Simulation summary

formula & space group & system & theory & result & measured \\
\hline
Si4 Zr5 & No. 92 & - & DFT (r2SCAN) & phonon-limited resistivity at 300 K along the most conductive direction (r2SCAN) 67.38 μΩ-cm & - \\
Zr3Te4 & R3m & - & r2SCAN+rVV10 & bulk modulus B 48 GPa & - \\
B6 Mg1 Sc2 & No. 55 & - & DFT (r2SCAN) & mean atomic volume 9.9 Å^3/atom & - \\
YCdSbTe & P3m1 & - & hybrid DFT (HSE06) & mean atomic volume 32.6 Å^3/atom & - \\
La8 Mg2 P3 S6 & No. 166 & - & r2SCAN+rVV10 & net magnetization 0.00 Bohr magnetons per atom & - \\
Ge2 Ni3 & No. 187 & - & DFT (r2SCAN) & net magnetization 0.00 Bohr magnetons per atom & - \\
Sc3SiSe2 & C2/c & (131) surface & DFT (r2SCAN) & work function Φ 3.49 eV & - \\
Ag2 Hg1 O2 & No. 12 & - & r2SCAN+rVV10 & mean atomic volume 17.1 Å^3/atom & Ag2 Hg1 O2 (P43212): volume 16.05 Å³/atom (diffraction) \\